Calculated properties

Hf3ZrSn2 (P-4m2), (001)-plane biaxial strain: -1.5%; HSE06; theoretical band gap Eg 0.0 eV
MgInIBrCl (Pmmm); MACE-MPA-0 (machine-learned potential); ω_max(Γ) of the simulation cell 311.2 cm-1
Sr2N2Cl (C2/c), same cell size and shape as Ba2N2Cl; PBEsol; density of states N(E) averaged over approximately EF ± 0.2 eV 0.474 states/eV per atom
Mg6Al2N (Fm-3m); HSE06; volume 18 Å³/atom
rocksalt TiN; PBEsol; volume 9 Å³/atom; vs observed: volume 9.49 Å³/atom (diffraction)
RbGeSbBr6 (P312); PBEsol+SOC (remark: doubtful); hole effective mass (harmonic mean over directions) 5.314 m_0
TaNb3Ni4Ga4 (P-43m); HSE06; formation energy per atom -0.4 eV atom⁻¹
Cu4SnAs10 (R3m); r2SCAN; volume 22 Å³/atom
AuIn2 (Fm-3m); HSE06; volume 24 Å³/atom; vs observed: volume 22.91 Å³/atom (diffraction)
Al2TaC3 (P-3m1); PET-OMat-S (machine-learned potential); incompressibility 213 GPa
Lu3ScB8 (P6/mmm); r2SCAN+SOC; density of states N(E) averaged over approximately EF ± 0.4 eV 0.263 states/eV per atom
anti-CdCl2-type Y2C; PET-OMAD-S (machine-learned potential); lowest zone-center optical phonon frequency (negative if imaginary) 128.6 cm-1
Rb2AuH (R-3m); r2SCAN; hole effective mass (harmonic mean over directions) 0.807 m_0
SnGe5 (P3m1); HSE06 (remark: doubtful: it includes the strain energy of another functional's geometry); formation energy per atom 0.0 eV atom⁻¹
NaAlS2 (C2), same cell size and shape as NaAlSe2; mTASK; theoretical band gap Eg 6.6 eV
FePt2Hg (P4/mmm), same cell size and shape as FePt2Zn; HISS; net spin moment 1.0 μB/atom
Mg2Hg2S2SeTe (Cm); SG4; polycrystalline shear modulus in the Voigt-Reuss-Hill approximation 13.29 GPa; aggregate Young's modulus Y (VRH) 36.47 GPa; ω_max(Γ) of the simulation cell 338.5 cm-1; energy of mixing ΔE_mix (reference states: Hg4S2SeTe and Mg4S2SeTe, both in space group Cm) 17.42 meV per atom; Poisson's ratio νH in the Hill approximation 0.372; polycrystalline longitudinal sound velocity 3.433 km/s
LaPdGa2Al4 (P4/mmm); PET-MAD-S 1.6 (machine-learned potential); volume 19 Å³/atom
LuBS3 (C2/m); PET-OMAD-S (machine-learned potential); volume 17 Å³/atom
HfPd3 (Pm-3m); HSE06; lowest zone-center optical phonon frequency (negative if imaginary) 106.0 cm-1
FeO (Cmc21), on the lattice of CoO; PBEsol+DMFT; theoretical band gap Eg 2.4 eV
CsGeO6I (P312); WC; lowest zone-center optical phonon frequency (negative if imaginary) 56.56 cm-1
MgHgZn2Te4 (P-4m2); PBEsol+D3; Debye temperature (elastic) 168.4 K
ZrTiBSe (R3m); PET-OMat-S (machine-learned potential); elastic stiffness coefficient c44 112.7 GPa; Poisson's ratio νH in the Hill approximation 0.231; polycrystalline longitudinal sound velocity 6.414 km/s; speed of sound (shear waves, polycrystal) 3.795 km/s; Debye temperature (elastic) 496.7 K
Pb4CdS3Se2 (I4mm), (110)-plane biaxial strain: +2.25%; MACE-MPA-0 (machine-learned potential); lowest zone-center optical phonon frequency (negative if imaginary) -64.77 cm-1
NbSi4GeC4 (Cm); PET-OMat-S (machine-learned potential); incompressibility 159 GPa
Pb5Te3SSe (Cm); HSE06; crystal density 7.918 g/cc; average nearest-neighbor distance ⟨dNN⟩ 3.022 angstrom; a-axis lattice constant 14.85 angstrom; lattice parameter b 4.475 angstrom; lattice parameter c 11.06 angstrom; conventional unit cell angle β 119.1 degrees
CaHg (Cmcm); MACE-MPA-0 (machine-learned potential) (remark: without LO-TO splitting); highest optical phonon frequency at Γ 148 cm-1
CdGa4Sb4Se (R3m); PET-OMAD-S (machine-learned potential); incompressibility 48 GPa
ScMoN3 (Cmcm); HSE06; theoretical lowest direct bandgap 1.400 eV
KNaSbH (P3m1); LDA; electron band mass 0.20 m_0
Y3Ag2 (Cmmm); r2SCAN; formation energy per atom -0.2 eV atom⁻¹